Computed values

CuY2NaS4 (space group Cmcm, #63) was studied in r²SCAN+rVV10, where its formation energy equals -1.95 eV atom⁻¹.
Cd2MgS2Se (space group P3m1, #156) was studied in RPBE, where its theoretical minimum vertical band gap equals 1.458 eV.
β-quartz silicon dioxide was studied in rigid-ion Morse (force field), where its V/N equals 13.8 Å^3/atom. In the lab, it shows a volume of 13.23 Å³/atom (diffraction).
Hf2CN (space group C2/m, #12) (ordered C2/m structure) was studied in LDA, where its theoretical bandgap equals 0.00 eV.
Within PBE, AuCu3In4 (space group P2/m) is found to have a V/N of 20.5 Å^3/atom.
HfSi2N4 (space group R3m, #160) was studied in HSE06@PBE, where its theoretical bandgap equals 3.54 eV.
Within PBE, VAu4Zn9 (space group C2/m) is found to have a formation energy of -0.10 eV atom⁻¹.
Within PBE, Ni2Nb2GeSi3 (space group Pm, #6) is found to have a density of states within about 0.2 eV of the Fermi energy of 0.458 states/eV per atom.
AlInO3 (space group R32, #155) (uniaxially strained by +0.75% along [0001]) was studied in HSE06@PBE, where its theoretical bandgap equals 4.16 eV.
Within LDA, Al2AsSb (space group P3m1, #156) is found to have a CBM effective mass of 0.20 mₑ.
Al2TaTi (space group P3m1, #156) ((0001) in-plane biaxial strain of +2.4%, no out-of-plane cell relaxation) was studied in EAM (force field) (remark: doubtful: it relaxed to a cell whose proportions differ from the given one's by over 8%), where its E_strain equals 10.77 meV/atom and its average in-plane stress (σ_xx + σ_yy)/2 (tensile > 0) equals 3.738 GPa.
Within PBEsol, Al4Ni2CoCu (space group Pmmm, #47) (uniaxially strained by -2% along [010]) is found to have a density of states within about 0.2 eV of the Fermi energy of 0.471 states/eV per atom, an E_strain of 1.793 meV/atom and a σ (uniaxial, tension positive) of -2.232 GPa.
Within WC, Mo3ReS8 (space group P-6m2) is found to have a magnetic moment per atom of 0.00 μB per atom.
MoWO6 (space group P4/n, #85) was studied in PBE, where its a equals 5.280 Å, its unit-cell parameter c equals 8.155 Å, its mass per unit volume equals 5.490 g cm⁻³, its mean nearest-neighbor separation equals 1.821 Å, its shortest center-to-vertex distance in the W coordination polyhedron equals 1.749 Å and its longest W–X distance (X = first-shell neighbor) equals 1.915 Å.
Ruddlesden-Popper Sr2TiO4 (space group I4/mmm) was studied in HSE03, where its theoretical bandgap equals 3.17 eV. Measurements on it find a band gap of 3.5 eV (powder, UV-Vis against BaSO4).
Within PBE+U, Ru2EuCGe (space group Cmcm, #63) is found to have a V/N of 16.6 Å^3/atom.
Within PBEsol, Zn2Na2SiSe (space group P4mm, #99) (+3% (001) biaxial strain) is found to have a strain component in the direction normal to (001) of -1.957 %.
Within r²SCAN+rVV10, chromium diselenide (space group P63/mmc, #194) is found to have an energy difference ΔE with respect to the octahedral 1T phase of 217.9 meV/atom.
Within rigid-ion Morse (force field), cubic BZO (uniaxially strained by +1.2% along [111]) is found to have a frequency of the lowest Γ-point optical mode (negative values denote imaginary frequencies) of 128.3 1/cm.
Within r2SCAN, RuHfSr2O6 (space group C2/m, #12) (+1.5% (001) biaxial strain) is found to have a magnetic moment per atom of 0.20 μB per atom.
Ga4Se3S (space group P3m1, #156) was studied in PBEsol+D3, where its formation energy equals -0.64 eV atom⁻¹.
CrAu4 (space group I4/m) (no spin) was studied in PBEsol, where its theoretical bandgap equals 0.00 eV.
Within MACE-MPA-0 (machine-learned potential), AlGa5P5As (space group Cm, #8) is found to have a V/N of 21.2 Å^3/atom.
Within LDA, Mn2Ca3O7 (space group Cmc21, #36) (uniaxially strained by +1.5% along [001]) is found to have a largest atomic spin magnetic moment of 2.814 μ_B.